YScIn2AlN5 (space group Imm2) / PBE / volume per atom: 12 Å3/atom
Mn3Zn2Al intermetallic (space group P4/mmm) / PBE / computed E_gap: 0.0 eV
CoAl (cobalt aluminide) (space group C2/m) / PBEsol / volume per atom: 12 Å3/atom
ZrSn3Se2S6 (space group C2/m) / LDA / formation enthalpy: -0.7 eV per atom
yttrium aluminum indium nitride Y2Al3In3N8 (space group Cmm2) / PBE / CBM effective mass: 0.23 mₑ
Ta2C (tantalum hemicarbide) (space group P-31m) / PBEsol (remark: doubtful: it includes the strain energy of another functional's geometry) / formation enthalpy: -0.6 eV per atom [experiment: Ta2C (P-3m1): formation enthalpy -51 kcal/mol (298 K)]
Hf4SeS7, sheet / PBEsol / E_vac − E_CBM: 5.2 eV
BaSb2O6 (barium antimonate) (space group P-31m), (11-20) surface, slab thickness = 8.1 Å / PBE / avg. NN distance r_NN: 2.038 Å / geometric slab thickness excluding atomic radii: 7.515 Å / shortest interatomic distance: 1.863 Å
3R-tungsten disulphide (space group R3m) / PBE+D3(BJ) / volume per atom: 17 Å3/atom [experiment: volume 17.74 Å³/atom (diffraction)]
LiSbO2 (space group P4mm) / r²SCAN / CBM effective mass: 0.59 mₑ
platinum nickel germanide PtNiGe2 (space group Pmc21), (1 1 0) surface, slab thickness = 12.4 Å / PBEsol / DOS within ~0.2 eV of E_F: 0.336 states/eV per atom
InGa3B2P6 (space group P3m1), neutral P vacancy (site 5 of 6), 36-atom cell / LDA (remark: doubtful) / net spin magnetisation per cell: 0.087 Bohr magnetons / maximum site-projected spin moment: 0.020 Bohr magnetons
orthorhombic dicalcium germanide / r²SCAN / computed largest energy gap near the Fermi level: 0.597 eV / computed electronic gap between occupied and empty levels: 0.597 eV
W2S3Se (space group P2/m), sheet, 2 layers thick / LDA / hole eff. mass (directional harmonic avg.): 1.136 mₑ
rutile-type vanadium(II) fluoride(0 0 1) surface, slab thickness = 6.6 Å / SevenNet-l3i5 (machine-learned potential) / specific surface energy: 1.0 J m⁻²
β-brass (CuZn) / PBEsol / DOS within ~0.2 eV of E_F: 0.244 states/eV per atom / average electron speed at the Fermi level: 13.49 10⁵ m/s
GeSi3 (space group Pmma), neutral interstitial Ge, supercell size: 32 atoms / r²SCAN (remark: doubtful: a label or description may not fit the structure that was computed) / maximum atomic displacement in the host lattice: 2.485 Å
WMoS3Te (space group P3m1), neutral Mo-on-W antisite, 24-atom host supercell, chemical potentials taken from the elemental phases / PBE+D3(BJ) / formation energy: -0.4 eV
Nb4CN(0 1 0) surface (space group P21/m), slab thickness = 4.7 Å / r2SCAN+rVV10 / WF: 3.6 eV
In4AsP3 (space group P-43m), neutral As vacancy, supercell size: 32 atoms / PBEsol (remark: doubtful) / net spin magnetisation per cell: 0.329 Bohr magnetons / maximum site-projected spin moment: 0.020 Bohr magnetons
BAs (boron arsenide) (space group P-6m2), sheet, 3 layers thick / LDA / E_vac − E_CBM: 4.4 eV
scandium indium oxide ScInO3 (space group C2/m) / PBE / hole eff. mass (directional harmonic avg.): 1.748 mₑ
HfO2 (hafnia) (space group Pca21), (1 0 0) surface, slab thickness = 10.4 Å / vdW-DF-cx / E_vac − E_CBM: 2.9 eV [experiment: HfO2 (phase not stated): electron affinity 2.5 eV]
SiGe(0 1 0) surface (space group C2/c), H-terminated 11.8 Å slab / AM05 / ionization energy: 4.3 eV
BaSrTi2O6 (BST50) (space group Pmm2), substitutional Hf on the Ti site (site 1 of 2), substituted fraction x = 1/8 / HSE06 / computed largest energy gap near the Fermi level: 3.630 eV / computed electronic gap between occupied and empty levels: 3.630 eV [experiment: Ba0.5Sr0.5TiO3 (alloy, Pm-3m): optical gap 3.05 eV (film, spin-coated at 5500 rpm on Si, annealed at 850 C, Tauc plot from reflectance)]
SnPt2S2Se4 (space group C2) / PET-MAD-S 1.6+D3(BJ) (machine-learned potential) / formation enthalpy: -0.5 eV per atom
CoMnCTe(1 0 0) surface (space group Pmn21), slab thickness = 4.4 Å / PBEsol / magnetization M: 0.6 μ_B/atom
TiSn2Se6, sheet / r²SCAN / E_vac − E_CBM: 5.8 eV
manganese iron selenide MnFeSe2 (space group P-4m2) / PBEsol / DOS within ~0.2 eV of E_F: 0.811 states/eV per atom / average electron speed at the Fermi level: 2.616 10⁵ m/s / spin polarization near the Fermi level: 7.89 % / maximum site-projected spin moment: 1.877 Bohr magnetons
Sb2Se2Te (space group R3m), sheet, 3 layers thick / r2SCAN+D4 (remark: doubtful) / E_vac − E_CBM: 4.1 eV
cadmium tin sulfide CdSn5S6 (space group Pm) / rVV10 / length of lattice vector a: 6.018 Å / unit-cell edge length b: 4.090 Å / c: 12.36 Å
InN (space group F-43m), (110) surface, 7.1 Å film / PBE / computed direct gap E_g,dir: 0.686 eV [experiment: bulk InN (zincblende, F-43m): band gap 0.61 eV (direct)]